Calculated properties

LDA predicts that Sr2YNbO6 [P21/c] has an electronic dielectric constant of 4.65. revPBE gives ZnWO4 [P2/c] an electronic dielectric constant of 5.07. As measured, KBr (Fm-3m) has an electronic permittivity of 2.33 (NaCl structure, square of refractive index). r2SCAN+rVV10 with independent particles and G0W0's gap gives rocksalt potassium bromide (after r2SCAN+rVV10 structural relaxation) an electronic dielectric constant of 2.36. In the lab, BeTe (F-43m) shows an electronic permittivity of 7 (zinc blende, 298 K, infrared reflection). BLYP predicts that cubic beryllium telluride [F-43m] has an electronic dielectric constant of 7.06. LDA predicts that monoclinic PrCOB [Cm] has an electronic dielectric constant of 3.32. Experiment gives BaZrO3 (Pm-3m) an electronic permittivity of 4. r2SCAN0 gives cubic barium zirconium oxide an electronic dielectric constant of 4.04. Experimentally, CsBr (Pm-3m) has an electronic permittivity of 2.78 (square of refractive index). PBEsol gives CsCl-type caesium bromide an electronic dielectric constant of 3.19. Experiment gives PbTe (Fm-3m) an electronic permittivity of 32.8 (low temperature). LDA gives rocksalt lead monotelluride an electronic dielectric constant of 32.9. As measured, AlP (F-43m) has an electronic permittivity of 7.54. r2SCAN predicts that zinc-blende AlP [F-43m] has an electronic dielectric constant of 7.33. In the lab, Al2O3 (R-3c) shows an electronic permittivity of 3.1 (single crystal, 300 K). revPBE predicts that alpha-aluminum(III) oxide has an electronic dielectric constant of 3.28. PBEsol predicts that Ca3Ga3TaSi2O14 [P321] has an electronic dielectric constant of 3.55. Experiment gives LiF (Fm-3m) an electronic permittivity of 1.936 (at 589 nm, at sodium D line, not extrapolated to infinite wavelength). PBE predicts that cubic lithium fluoride [Fm-3m] has an electronic dielectric constant of 2.05. Measurements on ZrSiO4 (I41/amd) find an electronic permittivity of 3.84 (zircon, above 10^12 Hz). r2SCAN with independent particles and G0W0's gap gives tetragonal zirconium(IV) silicate [I4_1/amd] (at the r²SCAN equilibrium geometry) an electronic dielectric constant of 3.40. HSE06+D3 predicts that celestine (strontium sulphate) has an electronic dielectric constant of 2.63. Measurements on CaSe (Fm-3m) find an electronic permittivity of 5.1 (rock-salt). PBE predicts that rocksalt calcium monoselenide [Fm-3m] has an electronic dielectric constant of 5.62. Experiment gives CuGaS2 (I-42d) an electronic permittivity of 6.15 (chalcopyrite). PBEsol gives chalcopyrite copper thiogallate [I-42d] (at the r²SCAN equilibrium geometry) (remark: on the structure from r²SCAN) an electronic dielectric constant of 8.73. Measurements on CaWO4 (I41/a) find an electronic permittivity of 3.75 (scheelite, along c). LDA gives tetragonal calcium wolframate [I4_1/a] an electronic dielectric constant of 4.08. Experiment gives Bi4Ge3O12 (I-43d) an electronic permittivity of 4.335 (cubic eulytite, single crystal, 300 K, IR reflectivity). RPBE gives cubic bismuth orthogermanate [I-43d] an electronic dielectric constant of 4.35. LDA predicts that eulytine (bismuth orthosilicate) has an electronic dielectric constant of 4.34. B3LYP predicts that orthorhombic gadolinium scandium oxide [Pnma] has an electronic dielectric constant of 4.22. r2SCAN gives cubic ZrTe3O8 [Ia-3] (geometry optimized at the r²SCAN-D4 level) an electronic dielectric constant of 4.45. As measured, CuCl (F-43m) has an electronic permittivity of 3.7. HSEsol predicts that zinc-blende CuCl [F-43m] has an electronic dielectric constant of 3.87. PBE0 predicts that olivine lithium magnesium orthophosphate has an electronic dielectric constant of 2.53. Experiment gives SrSe (Fm-3m) an electronic permittivity of 4.24. r2SCAN+rVV10 with independent particles and G0W0's gap predicts that B1 strontium monoselenide (after r2SCAN+rVV10 structural relaxation) has an electronic dielectric constant of 4.26. When NaCl (Fm-3m) is measured, the electronic permittivity is 2.34. revPBE predicts that rocksalt common salt [Fm-3m] has an electronic dielectric constant of 2.38. r2SCAN0 gives Pb5(PO4)3Cl [P63/m] an electronic dielectric constant of 3.78. PBEsol gives tetragonal BaLa2ZnO5 (barium lanthanum zinc oxide) [I4/mcm] an electronic dielectric constant of 4.90. r2SCANh gives zincospiroffite (Zn2Te3O8) an electronic dielectric constant of 3.86. revPBE+D3 predicts that orthorhombic BiMg2VO6 (bismuth magnesium vanadium oxide) [Pnma] has an electronic dielectric constant of 4.04. HSE06 gives orthorhombic LiMgVO4 (lithium magnesium vanadium oxide) [Cmcm] an electronic dielectric constant of 3.26. B3LYP predicts that monoclinic europium(III) tungstate [C2/c] has an electronic dielectric constant of 3.71. Experimentally, CaO (Fm-3m) has an electronic permittivity of 3.3 (rock-salt). PBE gives rocksalt burnt lime [Fm-3m] an electronic dielectric constant of 3.79.